Simulation summary

- HfZrSe4, two-dimensional crystal: DFT (LDA) electron affinity (EA) 5.38 eV
- InGaPAs (space group Pmm2): PET-MAD-S 1.6+D3(BJ) (machine-learned potential) frequency of the lowest Γ-point optical mode (negative values denote imaginary frequencies) 73.78 cm^-1
- TaTiN2 (space group P-6): DFT-PBE (remark: doubtful: it includes the strain energy of another functional's geometry) E_f -1.36 eV/atom
- Pt2In3 (space group P-3m1): DFT-PBE mean atomic volume 20.8 Å³/atom
- MgHgO2 (space group Cm): DFT-PBE average Hg-site bond length (4 nearest neighbors) 2.279 Å
- FeB (space group Pnma), +1% uniaxial strain along [001], other dimensions held: MACE-MPA-0 (machine-learned potential) strain energy per atom 1.118 meV atom⁻¹, uniaxial tensile stress (negative in compression) 4.520 GPa
- Ru3MnO8 (space group C2/m), (001) in-plane biaxial strain of +3%, no out-of-plane cell relaxation: PET-OMat-S (machine-learned potential) strain energy per atom 25.25 meV atom⁻¹, mean biaxial stress (tension positive) 11.70 GPa
- Hf2S3Se, two-dimensional crystal: SevenNet-l3i5 (machine-learned potential) E_f -1.53 eV/atom
- Cd3Mg3SeTe5 (space group Cm): DFT-PBEsol average Mg-site bond length (4 nearest neighbors) 2.737 Å
- WMoN2 (space group P3m1), +0.75% uniaxial strain parallel to [0001]: DFT-PBEsol mean ε_trans -0.314 %
- Pb2LaNbO6 (space group Pmm2), -3% uniaxial strain parallel to [001]: DFT-r2SCAN (remark: doubtful) hole effective mass (harmonic mean over directions) 0.945 mₑ
- WMo3Te8 (space group Imm2): rev-vdW-DF2 (remark: doubtful) electron effective mass 0.48 mₑ
- Y2InGaO6 (space group P-6m2), +2% uniaxial strain along [11-20], other dimensions held: DFT-r2SCAN electron effective mass 0.40 mₑ
- SnSSe, two-dimensional crystal: DFT-PBEsol (remark: doubtful: the gap is so narrow that the bands may be crossed or inverted) computed Eg 0.12 eV
- GeSi3 (space group Pmc21), +6.75% shear deformation between [001] and [100]: DFT-PBEsol (remark: without LO-TO splitting) maximum zone-center phonon frequency (no LO-TO splitting) 488 cm^-1; vs observed: Si0.75Ge0.25 (diamond-type random alloy, Fd-3m): highest zone-centre phonon 502 cm⁻¹ (film, 300 K, Raman scattering)
- Ta2NbVC3 (space group R3m), at 10 GPa: DFT-PBEsol mean atomic volume 11.2 Å³/atom